Computed values

Crystal, Symmetry, Case, Method, Remark, ΔHf [eV per atom], measured
CuNi, P-6m2, -, PET-OMat-S (machine-learned potential), -, 0.03, -
ZnTiPt2, Fm-3m, -, MACE-MPA-0 (machine-learned potential), -, -0.75, -
L21 SnMnNi₂, -, -, TPSS, -, -0.23, "formation enthalpy -118.8 kJ/mol (298 K, direct reaction calorimetry)"
TaNbO2Se2, -, sheet, SevenNet-0 (machine-learned potential), -, -1.55, -
ScYO3, R32, -, DFT-r2SCAN, -, -3.85, -
WTa₇CN₅, Amm2, -, DFT-r2SCAN, doubtful: it includes the strain energy of another functional's geometry, -0.86, -
Zr2Si3C5, R3m, -, MACE-MPA-0 (machine-learned potential), -, -0.04, -
HgZn5Se2Te4, P3m1, -, DFT-PBEsol, -, -0.40, -
TiZrBa₂O₆, Fm3̄m, -, DFT-PBEsol, -, -3.30, -
Cd4Pb2SeS5, P3m1, -, DFT-PBEsol, -, -0.51, -
Pb3Ge5, Pmm2, -, PET-OMat-S (machine-learned potential), -, 0.22, -
Fe₃Ru₈Pr₂Tb, Immm, -, DFT-PBE, -, 0.04, -
NiMnHf₂, P4/mmm, -, DFT-PBEsol, -, -0.36, -
Na2ZnSnO4, P-1, -, DFT-PBEsol, -, -1.71, -
NbMnCa₂O₆, P2₁/c, -, PBE+U, -, -3.01, -
CdSnO₃ (cadmium metastannate), R32, -, DFT-r2SCAN, doubtful: it includes the strain energy of another functional's geometry, -1.64, -
CuSnO₃ (copper stannate), R32, -, SevenNet-l3i5 (machine-learned potential), -, -1.07, -
PdWGe, P6̄2m, -, rSCAN, -, 0.15, -
Sn₂Cu₃Ag₃, Pm, -, DFT-r2SCAN, doubtful: it includes the strain energy of another functional's geometry, 0.10, -
FeCoF2Cl2, Cmmm, -, DFT-PBE, -, -1.20, -
WIr₂TaO₈, Cmm2, -, DFT (LDA), -, -1.96, -
CuGeSe₂, P4mm, -, rVV10, -, 0.00, "CuGeSe2 (phase not stated): formation enthalpy -129 kJ/mol (298 K, EMF)"
Sn3S4Se2, P3m1, -, PET-MAD-S 1.6+D3(BJ) (machine-learned potential), -, -0.53, -
ZrHf₅N₆, C2/m, -, DFT-PBEsol, -, -1.98, -
GaIn₂BTe₆, P6̄m2, -, DFT-PBEsol, -, 0.19, -
In₂GaAsSb₂, Imm2, -, DFT-PBE, doubtful: it includes the strain energy of another functional's geometry, -0.15, -
Na2TiMoO6, P4/mmm, -, revPBE, doubtful: it includes the strain energy of another functional's geometry, -2.17, -
Ni4TiSiO8, F-43m, -, RPBE, doubtful: it includes the strain energy of another functional's geometry, -1.49, -
SnGe₃, P3m1, -, PBE+D3(BJ), -, 0.07, -
Sn₂AsF, Pmn2₁, -, DFT-r2SCAN, doubtful: it includes the strain energy of another functional's geometry, -0.80, -
Hf₃GeO₈, Pmm2, -, DFT-PBE, -, -2.95, -
GaAlIn₄N₆, Cm, -, DFT-PBE, -, -0.18, -